First-principles data

TiSnS4, 2D form, same cell size and shape as HfSnS4 | PBEsol | conduction band minimum below the vacuum level 6.4 eV
Na3As-type Na3Sb | PBE | atomic volume 30 Å^3/atom; vs measured: volume = 29.48 Å³/atom (diffraction)
Hf2TiNb4N7 (Imm2) | PBEsol | near-Fermi-level density of states (DOS, window half-width ≈ 0.4 eV) 0.419 states/eV per atom
L12 Pd3Au (Pm-3m, no. 221) | PBE (remark: without LO-TO splitting) | highest phonon wavenumber at q = 0 (without LO–TO splitting) 192 cm⁻¹
MgCd3Zn3O7 (Cm) | MACE-MPA-0 (machine-learned potential) | E_f -1.5 eV/atom
ordered KAuI1.5Cl1.5 (Fmm2, no. 42) | BLYP+D3 | directionally averaged hole effective mass (harmonic mean) 0.146 m₀
MgGaAlSe4 (I-4), at 1 GPa | AM05 | atomic volume 25 Å^3/atom
WPCl, 2D form | HSE06@PBE (remark: doubtful: the step to a band edge, which was taken from another method's bands, may not hold here) | ionisation energy 6.7 eV
La-123 (Ba2LaCu3O7), uniaxial [001] strain of +3%, laterally clamped | PBE+D3(BJ) (remark: doubtful) | near-Fermi-level density of states (DOS, window half-width ≈ 0.4 eV) 0.352 states/eV per atom
ordered Ta0.5Nb0.5VO5 (P4, no. 75) | SevenNet-0 (machine-learned potential) | Hill shear modulus 40.46 GPa | E_Hill 105.7 GPa | c11 192.7 GPa | c12 60.16 GPa | c13 56.61 GPa | c33 112.1 GPa
fcc La | PBE | bulk modulus B 27 GPa; vs measured: bulk modulus = 24.8 GPa (fcc)
Li2InSn (Fm-3m, no. 225), under an applied pressure of 4 GPa | PBEsol | near-Fermi-level density of states (DOS, window half-width ≈ 0.2 eV) 0.257 states/eV per atom
ordered Ge0.5Sn0.5O (P2_1/m, no. 11), under an applied pressure of 9 GPa | LDA | theoretical band gap Eg 0.0 eV
ferroelectric orthorhombic HfO2 | PET-OMat-S (machine-learned potential) | Hill shear modulus 109.3 GPa | E_Hill 278.6 GPa | νH 0.274 | longitudinal wave speed cL in a polycrystal 5.824 km s⁻¹ | S-wave velocity of the polycrystalline material 3.248 km s⁻¹ | ΘD (elastic) 480.6 K; vs measured: HfO2 (P21/c): shear modulus = 109.2 GPa (powder, sonic resonance at room temperature), Debye temperature = 484 K (polycrystal, from elastic constants, from sonic-resonance elastic moduli); HfO2 (phase not stated): Young's modulus = 220 GPa, Poisson's ratio = 0.2
GaSbP2 (P-4m2, no. 115), same cell size and shape as GaAlP2 | PBEsol (remark: without LO-TO splitting) | highest phonon wavenumber at q = 0 (without LO–TO splitting) 411 cm⁻¹
BiGaO3 (P6_3/mmc, no. 194) | PBEsol | crystal density 8.066 g cm⁻³ | mean nearest-neighbour distance 2.017 Å | cell length a 3.590 Å | c 12.05 Å | average distance from the Bi site to its 6 nearest neighbors 2.360 Å
ordered Ba0.5Sr0.5TiO3 (P4/mmm, no. 123), (100)-plane biaxial strain: +0.75% | PBEsol (remark: doubtful) | directionally averaged hole effective mass (harmonic mean) 1.153 m₀
Cs2TiCl3Br3 (R3m, no. 160), under an applied pressure of 4.5 GPa | PBEsol (remark: without LO-TO splitting) | highest phonon wavenumber at q = 0 (without LO–TO splitting) 332 cm⁻¹
Nb3V3C4 (P4mm, no. 99), under an applied pressure of 2.5 GPa | PBEsol | theoretical band gap Eg 0.0 eV
In2B4As3P3 (Amm2) | PBE+D3(BJ) | E_f 0.2 eV/atom
Sn2SeTe (P4/mmm), +2.25% biaxial strain in the (100) plane | r2SCAN | atomic volume 31 Å^3/atom
LaAl2Ge2 (P-3m1), +0.75% biaxial strain in the (0001) plane | PBE+SOC | theoretical band gap Eg 0.0 eV; vs measured: unstrained LaAl2Ge2 (P-3m1): band gap = 0 eV (a metal, no gap)
WMoS3Te (Imm2) | PBE+D3(BJ) | longest Mo–X distance (X = first-shell neighbor) 2.419 Å
LaGe3 (Pm-3m, no. 221) | LDA | bulk modulus B 83 GPa